Calculated properties

| crystal | symmetry | functional | volume [Å3/atom] | observed |
|---|---|---|---|---|
| Na₃SmY₂S₆ | C2/m, No. 12 | DFT-r2SCAN | 23.0 | - |
| HoCuAl | P-62m | DFT-r2SCAN | 18.6 | - |
| Hf3TaMn8 | P1 | DFT-r2SCAN | 15.5 | - |
| TaAl | Cmmm, No. 65 | DFT-r2SCAN | 16.6 | - |
| Mg₃AgAu | Pm3̄m, No. 221 | DFT-r2SCAN | 19.0 | - |
| Sn₆As₅ | C2/m, No. 12 | r2SCAN+rVV10 | 25.8 | - |
| BaAu | Pnma, No. 62 | DFT-r2SCAN | 33.5 | volume 32.83 Å³/atom (diffraction) |
| HfTi3Sb2 | Pmc21 | DFT-r2SCAN | 19.5 | - |
| C₁₇H₁₈O | P1̄, No. 2 | r2SCAN+rVV10 | 8.6 | - |
| SrTa₂Ir₂ | I4/mmm, No. 139 | DFT-r2SCAN | 21.3 | - |
| Zr10Ga3Bi3 | P-62m | DFT-r2SCAN | 22.0 | - |
| La₂PSe | R3̄m, No. 166 | r2SCAN+rVV10 | 27.9 | - |
| VRuRhGe | I4̄m2, No. 119 | DFT-r2SCAN | 13.6 | - |
| Rb₂SiF₆ | P6₃mc, No. 186 | DFT-r2SCAN | 15.6 | - |
| ordered Hf₀.₅Zr₄.₅Sn | P4/mmm, No. 123 | DFT-r2SCAN | 22.6 | - |
| BaPtAuSn₂ | P4/nmm, No. 129 | DFT-r2SCAN | 25.1 | - |